a HgGeSe(100) slab (P21/m) was studied in r²SCAN+rVV10, where its E_surf equals 0.37 J m-2.

AgSbTe (Pnma) was studied in r²SCANh, where its formation enthalpy equals -0.09 eV atom⁻¹.

The (111) surface of UFeGa5 (P4/mmm) was studied in r2SCAN, where its work function Φ equals 3.87 eV.

Fe2Co13 (P-1) was studied in r2SCAN, where its maximum local moment m_max equals 2.91 Bohr magnetons, its μ0M equals 2.08 T, its abs(P(EF)) equals 61 % and its ferromagnetic stabilization energy relative to the lowest competing magnetic order equals 111 meV per magnetic atom.

KZrS2F (P21/m) was studied in r2SCAN, where its theoretical density equals 3.05 g/cc, its formation energy with respect to competing phases equals -17 meV atom⁻¹ and its cohesive energy (E_coh) equals 5.04 eV atom⁻¹.

Within r²SCAN+rVV10, half-Heusler LiGaSn is found to have a bulk elastic modulus of 50 GPa.

Ti7VF24 (P-1) was studied in r²SCAN+U, where its bulk elastic modulus equals 15 GPa.

an ordered Mg0.5Cd0.5SiP2(110) slab (I-4) (against: GaP) was studied in band alignment in G0W0 (on r²SCAN's bands), where its E_vac − E_VBM at the G0W0 level equals 6.39 eV, its electron affinity from one-shot GW equals 4.05 eV, its G0W0 conduction band offset relative to GaP equals -0.30 eV, its G0W0 valence band offset (hole barrier) from GaP equals 0.23 eV and its G0W0 limiting barrier height from GaP equals -0.30 eV.

Within r²SCAN+rVV10, Th2Ag (I4/mcm) is found to have a bulk elastic modulus of 78 GPa.

Within an optimally tuned hybrid (PBE-based), AgMg2GaS4 (I-42m) is found to have a tuned fraction of short-range exact exchange of 33.2 % and a ⟨r²⟩ − ⟨r⟩² of the Wannier function used for tuning of 2.06 Å².

NaCuO2 (C2/m) was studied in r2SCAN, where its theoretical density equals 4.32 g/cc and its cohesive energy (E_coh) equals 3.82 eV atom⁻¹.

Mg2VO3 (I4/mmm) was studied in HSE06, where its mean atomic volume equals 9.5 Å^3/atom.

CdAlAsSe (R3m) (carriers: holes) was studied in a model fitted to full electron-phonon transport (PBEsol, on bands fitted to HSE06's, with spin-orbit coupling) (remark: not converged), where its optimal orientation-averaged p-type S²σ from a model fitted to full e-ph matrix elements equals 7.5 μW/(cm K²).

Within r2SCAN, DyAg4Cd (F-43m) is found to have a theoretical density of 9.89 g/cc, a formation energy with respect to competing phases of 3 meV atom⁻¹ and a N(EF) of 0.47 per eV per atom.

Cu2MgSiSe3S (Cm) was studied in r2SCAN, where its formation enthalpy equals -0.69 eV atom⁻¹.

Sm3Hg5Cd (P63/mcm) was studied in r2SCAN, where its formation enthalpy equals -0.53 eV atom⁻¹.

K2MgSnTe4 (I-42m) was studied in r²SCAN+rVV10, where its G equals 13 GPa and its Young's modulus E equals 33 GPa.

Within r2SCAN, NaTa2C3 (P-3m1) is found to have a mean atomic volume of 12.5 Å^3/atom.

Within a calculation of effective masses (r²SCAN on HSE06's structure, without spin-orbit coupling), Zn3SeS2 (Cc) is found to have a splitting between the top two valence bands at the VBM of 0.03 eV.

Within HSE06, Rb2Cu2ZrTe4 (C222) is found to have a computed E_gap of 1.84 eV.

Within r2SCAN, the (10-11) surface of Sc9Ga3O2 (P-3m1) (remark: on the Sc3O side of (10−11), with the saddle 0.13 eV below the gas) is found to have a dissociative adsorption barrier of gas-phase H2 (r2SCAN) of 0 eV.

Within r2SCAN, Hf3GeN2 (P63/mmc) is found to have a net magnetization of 0.00 μB/atom.

Within band alignment in G0W0 (on r²SCAN's bands), a β-Li2BeSiO4(010) slab is found to have an E_vac − E_VBM at the G0W0 level of 9.19 eV and a G0W0 electron affinity of the most stable surface of -0.66 eV.

pavonite (AgBi3S5) was studied in r²SCAN+rVV10, where its formation energy E_f of the most favorable swap defect between two different elements equals 0.08 eV.

InGa7N8 (F-43m) was studied in r2SCAN, where its theoretical density equals 6.25 g/cc, its formation energy with respect to competing phases equals 43 meV atom⁻¹ and its cohesive energy (E_coh) equals 4.33 eV atom⁻¹.

Within r²SCAN+rVV10, YSc2Sb (P42/n) is found to have a G of 31 GPa and a Young's modulus E of 81 GPa.

Within r2SCAN, Hf2Ir (Pnma) is found to have a formation enthalpy of -0.81 eV atom⁻¹.

Within r2SCAN, Sr2OI2 (Ibam) is found to have a mean atomic volume of 32.2 Å^3/atom. In experiments on it, the volume is 31.09 Å³/atom (173 K, diffraction).

Within r2SCAN, a Hf2SiAs3(001) slab (P-4m2) is found to have a work function Φ of 5.38 eV.

The (031) surface of Cu13Si2 (P-1) was studied in RPBE (remark: on (031), C next to Cu, O to Si), where its RPBE energy barrier for dissociative chemisorption of CO2(g) equals 1.228 eV and its RPBE transition-state energy for CO2 dissociation equals 1.23 eV.

MnFeCoNi (F-43m) was studied in r2SCAN, where its mean atomic volume equals 11.9 Å^3/atom.

Substitutional Cu on the Zn site in CaZnOS (P63mc) was studied in r²SCAN, against HSE06's band edges, where its donor level below the CBM equals 3.59 eV, its acceptor transition level relative to the valence band maximum equals 1.51 eV, its depth ΔE of the deepest defect level from the closer of Ec and Ev equals 1.51 eV, its peak emission energy Eem of the defect equals 1.98 eV and its classical capture barrier equals 1.81 eV.